Calculated properties

VWSe<sub>2</sub>Te<sub>2</sub> [P3m1], at the lattice parameters of TaWSe<sub>2</sub>Te<sub>2</sub>; PBE; net spin moment: 0.15 μB per atom
LuYO<sub>3</sub> (lutetium yttrium oxide) [P3m1]; MACE-MPA-0 (machine-learned potential); Voigt–Reuss–Hill shear modulus: 49.01 GPa; E<sub>VRH</sub>: 133.0 GPa; C<sub>11</sub>: 263.9 GPa; C<sub>12</sub>: 148.4 GPa; C<sub>13</sub>: 104.1 GPa; C<sub>33</sub>: 191.9 GPa
intermetallic WMo [Cmmm], uniaxially strained by +1.5% along [001], zero transverse strain; PBE (remark: without LO-TO splitting); highest Γ-point phonon frequency: 230 cm-1
γ-CuCl, sphalerite-type input structure; RPBE; atomic volume: 21.4 Å^3/atom [expt.: volume 19.90 Å³/atom (diffraction)]
alpha-GaPO<sub>4</sub> [P3<sub>1</sub>21]; PBE+D3(BJ) (remark: doubtful); reciprocal of the direction-averaged inverse hole effective mass: 6.724 m0
Ge5As3 [P4/mmm], P4/mmm order with 42% unlike pairs; PBE; atomic volume: 20.1 Å^3/atom
intermetallic MnPt [P4/mmm]; PBE (remark: doubtful: the run may have ended in a false, metastable or unconverged electronic or spin state); density of electronic states g(E) within roughly 0.4 eV on either side of the Fermi level: 0.460 states/eV per atom; largest single-site spin moment (m<sub>max</sub>): 4.053 μ_B [expt.: ordered moment 4.3 μB (for Mn, neutron diffraction)]
ScZnInO<sub>4</sub> (scandium zinc indium oxide) [R3m], +3% biaxial strain parallel to (0001), zero out-of-plane strain; PBEsol; static ε<sub>r</sub>: 15.5
Mg<sub>4</sub>SnSiO<sub>8</sub> [F-43m]; PBE; compression modulus: 150 GPa
In<sub>3</sub>GaO<sub>6</sub> (indium gallium oxide) [R3], biaxially strained by +1% in the (0001) plane; PET-OMat-S+D3(BJ) (machine-learned potential); atomic volume: 12.3 Å^3/atom
ZnIn<sub>2</sub>Se<sub>4</sub> (zinc indium selenide) [I-4], biaxially strained by +2% in the (001) plane; PBE+D4 (remark: without LO-TO splitting); highest Γ-point phonon frequency: 238 cm-1
BaFe<sub>2</sub>PbO<sub>6</sub> (barium iron lead oxide) [P4/mmm], biaxially strained by -0.8% in the (001) plane; RPBE; largest single-site spin moment (m<sub>max</sub>): 2.925 μ_B